In₄GaP₅ (Cm) | PET-OMat-S+D3(BJ) (machine-learned potential) | bulk modulus: 67 GPa
In₂O₃ (P3̄m1) | GW (G0W0@PBE) | calculated smallest direct gap: 0.927 eV [experiment: In2O3 (cubic bixbyite, Ia-3): band gap 2.7 eV (single crystal, photoemission)]
Si₂GeC (P6₃mc) | PBE | volume: 15.6 Å³ per atom
CdMnZnS₃ (Imm2), biaxially strained by +1.5% in the (001) plane | PBEsol | mean electron effective mass: 0.30 electron masses
Rb2KAsF6 (Fm-3m), +2.25% shear strain between [001] and [110] | r2SCAN (remark: doubtful) | hole mass (harmonic mean over directions): 2.039 m_e
BaTiO₃ (Amm2), biaxially strained by -4.5% in the (010) plane | rigid-ion Morse (force field) (remark: doubtful) | volume: 12.1 Å³ per atom [experiment: unstrained BaTiO3 (Amm2): volume 12.87 Å³/atom (diffraction)]
NiAs-type AlAs (P6₃/mmc) | MACE-MPA-0 (machine-learned potential) | elastic Debye temperature: 347.5 K [experiment: AlAs (F-43m): Debye temperature 416 K (single crystal)]
ZrMnAuIn (P4mm), biaxially strained by +2% in the (110) plane | SevenNet-l3i5 (machine-learned potential) (remark: doubtful: it relaxed to a cell whose proportions differ from the given one's by over 8%) | volume: 18.8 Å³ per atom
cubic K₂TeBr₆ | r2SCAN | calculated band gap: 2.09 eV [experiment: K2TeBr6 (P21/c): optical gap 2.17 eV (optical)]
PbSi4C5 (I-4) | r2SCAN | hole mass (harmonic mean over directions): 0.479 m_e
GaS, nanosheet | HSE06 | ionization potential: 6.82 eV
PbSi₂C₃ (P3m1) | GW (G0W0@PBE) | calculated band gap: 1.03 eV
MgSO (R3m), biaxially strained by -0.8% in the (0001) plane | r2SCAN+rVV10 | energy relative to the unstrained cell: 1.022 meV/atom | mean in-plane stress, positive in tension: -1.230 GPa
matlockite-type SrFBr (P4/nmm) | PET-OMAD-S (machine-learned potential) | volume: 21.2 Å³ per atom
LaIn₂N₃ (P3̄m1), P3̄m1 chemical order, 17% hetero-pairs | r2SCAN+SOC | energy relative to the P-3m1 order with 33% unlike pairs: 31.19 meV/atom
EuCo₄Ni₅In₂ (P4/mbm) | PBE+U | lattice constant a: 8.369 Å | lattice constant c: 4.801 Å
SnPbSe₂ (R3̄m), biaxially strained by -3.6% in the (101̄0) plane | PBEsol | lattice constant a: 4.337 Å | lattice constant c: 20.14 Å | density: 7.634 g/cm³ | mean distance to the nearest neighbour: 2.949 Å | shortest distance from Sn to its first shell of neighbours: 2.932 Å | longest distance from Sn to its first shell of neighbours: 2.976 Å
ScTe (Fm-3m) | LDA+SOC | density of states within about 0.2 eV of the Fermi level: 0.698 states/eV per atom | mean Fermi velocity: 5.827 10⁵ m/s
FeAlO₃ (R32) | MACE-MPA-0 (machine-learned potential) (remark: not the ground state) | lowest optical phonon at the zone centre (negative if imaginary): 146.2 cm⁻¹
CaPd2Ge2 (I4/mmm) | LDA (VWN) | density of states within about 0.2 eV of the Fermi level: 0.532 states/eV per atom
BaSc₂ZrS₄ (C2/m) | MACE-MPA-0 (machine-learned potential) | bulk modulus: 59 GPa
CeOTe (F4̄3m) | PBE | formation energy: -1.21 eV per atom
1T-VTe₂ | LDA (remark: doubtful) | volume: 22.9 Å³ per atom [experiment: VTe2 (C2/m): volume 24.47 Å³/atom (diffraction)]
orthorhombic RuB₂ | optB88-vdW | density of states within about 0.2 eV of the Fermi level: 0.225 states/eV per atom